Calculated properties

Ni4CoGd (Cmmm, #65) / GGA-PBEsol / magnetization M 1.6 μB per atom
tetragonal SrC2 (I4/mmm, #139) / GW (G0W0@PBE) / calculated E_gap 3.5 eV
alpha′-Ag3In (Pm-3m), at 5 GPa / CHGNet 0.3.0 (machine-learned potential) / lowest Γ-point phonon frequency excluding acoustic modes (imaginary reported as negative) 80.90 cm^-1
TaTi3Si4 (Pmmm), +3% uniaxial strain along [100], other dimensions held / PET-OMat-S (machine-learned potential) / strain energy 9.631 meV per atom / σ (uniaxial, tension positive) 6.517 GPa
Ga5NP3As (Imm2, #44) / GFN1-xTB (tight binding) / volume 21 Å³/atom
Sr2GaTaO6 (I4/m), +1% biaxial strain in the (001) plane / GGA-PBE / lowest Γ-point phonon frequency excluding acoustic modes (imaginary reported as negative) -55.87 cm^-1 / average high-frequency dielectric constant 4.528 / n∞ (orientational average) 2.128 / refractive index difference ne − no 0.008
cubic Heusler GaMnNi2 / GGA-PBEsol / density 8.631 g/cm^3 / mean distance to the closest neighbouring atom 2.473 Å / lattice parameter a 5.711 Å / mean bond length between the Ni site and its 8 nearest neighbours 2.473 Å; vs expt.: density = 8.14 g/cm³ (L2_1, powder, 295 K, X-ray density from cell with a = 5.825 A, X-ray diffraction), a = 5.825 Å (cubic L2_1 Heusler austenite, powder, neutron diffraction)
Ti2SSe2Te (P3m1, #156), biaxially strained by -3% in the (0001) plane / rev-vdW-DF2 / lattice parameter a 3.378 Å / c lattice constant 13.13 Å / density 5.291 g/cm^3 / mean distance to the closest neighbouring atom 2.541 Å / minimum first-shell distance around Te 2.815 Å / longest Te–X distance (X = first-shell neighbor) 2.815 Å
Cs6PAs (P-6m2, #187) / GGA-PBE / enthalpy of formation -0.2 eV per atom
wurtzite MgSe (P63mc) / GGA-PBEsol / lattice parameter a 4.220 Å / c lattice constant 6.781 Å / density 3.280 g/cm^3 / mean distance to the closest neighbouring atom 2.569 Å / minimum first-shell distance around Se 2.569 Å / longest Se–X distance (X = first-shell neighbor) 2.576 Å; vs expt.: a = 4.145, c = 6.723 Å (hexagonal); MgSe (phase not stated): density = 4.21 g/cm³
Co2GeWO7 (Cm, #8) / GGA-PBE / magnetization M 0.5 μB per atom
KInPI (R3m) / GGA-PBE / volume 32 Å³/atom
Pb6S5Te (P3m1, #156) / GGA-PBEsol / enthalpy of formation -0.4 eV per atom
CoPtNi2Si4 (Pm) / BLYP / calculated E_gap 0.0 eV
SnHf3O8 (P-4m2, #115) / GGA-PBEsol / volume 11 Å³/atom
Zn2CaPSb (Pmmm, #47) / GGA-PBEsol (remark: doubtful) / N(E) within ~0.2 eV of EF 0.200 states/eV per atom
Al4PAsSb2 (P3m1, #156) / DFT-LDA / volume 25 Å³/atom
rocksalt BaS, uniaxial strain ∥ [001]: +2% / PET-MAD-S 1.6 (machine-learned potential) / volume 34 Å³/atom; vs expt.: unstrained BaS (Fm-3m): volume = 32.58 Å³/atom (diffraction)
SiO2 (Cc, #9), uniaxial strain ∥ [010]: -1.2% / PET-OMat-S (machine-learned potential) / volume 16 Å³/atom; vs expt.: unstrained SiO2 (Cc): volume = 14.74 Å³/atom (diffraction)
SnSi2 (I-4m2, #119), biaxially strained by +1.6% in the (110) plane / r²SCAN / volume 25 Å³/atom
GaInTe3, isolated sheet / HSE03 (remark: doubtful) / valence band maximum below the vacuum level 5.7 eV
3R-CuLaO2, biaxially strained by -1.5% in the (0001) plane / r²SCAN / strain energy 4.439 meV per atom / average in-plane stress (tensile positive) -2.658 GPa
WTiCP (P-6m2, #187) / LAK (remark: doubtful: it includes the strain energy of another functional's geometry) / enthalpy of formation -0.6 eV per atom
Ga2PbO4 (Ama2, #40) / GGA-PBEsol / enthalpy of formation -1.7 eV per atom